DFT results

| formula | space group | system | lab value | method | result |
|---|---|---|---|---|---|
| Sc3TiMnP5 | P3m1 | - | - | r2SCAN+rVV10 | density 3.56 g/cm3; energy above the convex hull of competing phases 109 meV atom⁻¹; atomisation energy per atom 5.18 eV/atom; total DOS at the Fermi energy 0.16 per eV per atom |
| NiMgAs | Pnma, no. 62 | (210) surface, ISPIN = 1 | - | r2SCAN | workfunction 4.25 eV |
| lanthanum monofluoride (LaF) | F-43m, no. 216 | - | - | r2SCAN | maximum atomic magnetic moment μ_max 0.10 Bohr magnetons; saturation magnetization 0.00 T |
| MoAu2PtO6 | C2/c, no. 15 | - | - | r2SCAN | volume per atom 14.9 Å^3/atom |
| YCoSi2 | P21/m | (010) surface | - | r2SCAN | workfunction 4.07 eV |
| MnCeCl6 | P2/c, no. 13 | - | - | HSE06 | maximum atomic magnetic moment μ_max 4.48 Bohr magnetons; saturation magnetization 0.00 T; FM stabilisation energy against the most favourable competing order -8 meV per magnetic atom |
| Be2ZnSe3 | P42/mmc, no. 131 | - | - | r2SCAN+rVV10 | net magnetization 0.00 Bohr magnetons per atom |
| GaCuMn4 | P4/mmm, no. 123 | - | - | r2SCAN | enthalpy of formation -0.14 eV/atom |
| CoK2O3 | C2/m, no. 12 | - | - | HSE06 | calculated energy band gap 3.04 eV |
| HgSnBi2 | R-3m | - | - | HSE06 | calculated energy band gap 0.00 eV |
| V3Se5 | P-1 | - | - | r2SCAN+rVV10 | volume per atom 19.9 Å^3/atom |
| RuInSrO5 | Fddd, no. 70 | - | - | r2SCAN | calculated E_g^dir 1.16 eV |
| Al2SiO5 | C2/m, no. 12 | - | Al2SiO5 (Pnma): band gap = 9.1 eV (single crystal, XPS valence edge plus core-level electron energy loss onset) | HSE06 | calculated E_g^dir 7.28 eV |
| La2Ca2O5 | C2/m, no. 12 | - | - | r2SCAN | volume per atom 15.6 Å^3/atom |
| Y5B | Cmcm, no. 63 | - | - | r2SCAN | volume per atom 28.0 Å^3/atom |
| WFe5Ba5RbO16 | P63mc, no. 186 | - | - | r2SCAN | enthalpy of formation -2.38 eV/atom |